Simulation summary

compound, space group, case, functional, remark, volume [Å^3/atom], measured
YAgTe2, P-421m, -, r²SCAN+D3(BJ), -, 29.2, -
RuCu, P4mm, -, HSE06, -, 12.8, -
AgCuAl2Te4, I-4, +2% biaxial strain in the (100) plane, r2SCAN, -, 29.5, -
In2Ga3P3Te2Se, Pmm2, -, LDA, -, 24.8, -
cubic TaTiWMo, F-43m, -, r2SCAN, -, 16.3, -
orthorhombic Hf2SnGeO8, Cmmm, -, PET-OMAD-S (machine-learned potential), -, 11.6, -
tetragonal In6ZnGeN8, P-42m, -, vdW-DF2, -, 16.0, -
orthorhombic Cs2AuBi, Cmcm, -, Hartree-Fock, -, 52.4, -
tetragonal WMo2, P4/nmm, -, PET-MAD-S 1.6 (machine-learned potential), -, 15.9, -
SnSiGe2, P-4m2, at 1 GPa, r2SCAN, -, 24.4, -
monoclinic Ta4CO, C2/m, -, HISS, -, 13.5, -
Rb3TeH, Pm-3m, -, LDA, -, 32.0, -
tetragonal Gd2ScInO, P4/mmm, -, HSE06, not the ground state, 21.3, -
wurtzite MgTe, P63mc, under biaxial strain of +3% in the (0001) plane, PBEsol+D3(BJ), -, 33.0, unstrained MgTe (P63mc): volume 33.00 Å³/atom (diffraction)
rhombohedral V2WB6, R-3m, -, PBEsol, -, 8.0, -
tetragonal HfZr2SiO8, I-42m, P = 5 GPa, CAM-B3LYP, -, 10.5, -